Calculated properties

formula & symmetry & case & theory & remark & volume [Å³ per atom] & lab value \\
\hline
BiSb & F$\bar{4}$3m, #216 & - & PBE+D4 & - & 43.4 & - \\
ordered Cd$_{0.5}$Zn$_{0.5}$Se & R3m, #160 & - & DFT (LDA) & - & 24.2 & - \\
SrMnPt & Imma, #74 & - & DFT-PBEsol & not the ground state & 19.6 & - \\
SnGeTe2 & R3m & - & RPBE & - & 32.7 & - \\
TiIrO4 & Pmmm & +1% uniaxial strain along [010] & MACE-MPA-0 (machine-learned potential) & - & 11.0 & - \\
Y$_2$SiWO$_8$ & I$\bar{4}$, #82 & under uniaxial strain of +0.5% in the [001] direction & DFT-PBEsol & - & 11.5 & - \\
AlBAs$_2$ & C2/m, #12 & - & rev-vdW-DF2 & - & 18.4 & - \\
ZrSiN2O & Cm & - & MACE-MPA-0 (machine-learned potential) & - & 14.8 & - \\
ordered SnSe$_{0.5}$Te$_{0.5}$ & Cm, #8 & under uniaxial strain of +1.5% in the [001] direction & MACE-MPA-0 (machine-learned potential) & - & 30.6 & - \\
NaBiSe$_2$ & R$\bar{3}$m, #166 & - & DFT-PBEsol & - & 26.4 & - \\
PbSi$_4$C$_5$ & I$\bar{4}$, #82 & - & DFT (LDA) & - & 11.2 & - \\
Al$_2$Te$_3$ & Cc, #9 & - & DFT-PBEsol & - & 31.3 & - \\
ZnS & P6$_3$mc, #186 & at 12 GPa, starting from the P63mc structure & PET-MAD-S 1.6 (machine-learned potential) & - & 17.3 & ZnS (4-layer polytype, P63mc) at ambient pressure: volume 19.81 Å³/atom (diffraction) \\
TiMoSe$_4$ & P$\bar{6}$m2, #187 & under uniaxial strain of -1% in the [0001] direction & GFN1-xTB (tight binding) & doubtful: it relaxed to a cell whose proportions differ from the given one's by over 8% & 19.7 & - \\
Ti$_7$V & P$\bar{6}$m2, #187 & under biaxial strain of -1% in the (0001) plane & GFN1-xTB (tight binding) & - & 17.2 & - \\
In2AsSb & P-4m2 & at 3 GPa & rSCAN & - & 30.1 & - \\
KBiSn2O6 & Pmm2 & - & MACE-MPA-0 (machine-learned potential) & - & 14.2 & - \\
BaSrTi2O6 & R3m & - & DFT-r2SCAN & - & 12.5 & - \\
ordered Cd$_{0.5}$Hg$_{0.5}$S & P3m1, #156 & under uniaxial strain of +2% in the [0001] direction & DFT-PBEsol & - & 25.4 & - \\
Ta$_5$Cr$_3$Al$_2$C$_6$ & P3m1, #156 & - & PET-OMat-S (machine-learned potential) & - & 12.0 & - \\
Sc$_4$Al$_3$N$_7$ & R$\bar{3}$m, #166 & R$\bar{3}$m-ordered, unlike-pair fraction 14% & DFT-PBEsol & - & 10.0 & - \\
AuCuSn$_2$ & P3m1, #156 & - & PET-OMat-S (machine-learned potential) & - & 21.6 & - \\
La$_5$Pb$_3$ & P6$_3$/mcm, #193 & - & MACE-MPA-0 (machine-learned potential) & - & 34.9 & - \\
LaRu$_2$P$_2$ & I4/mmm, #139 & - & DFT-PBEsol & - & 17.1 & - \\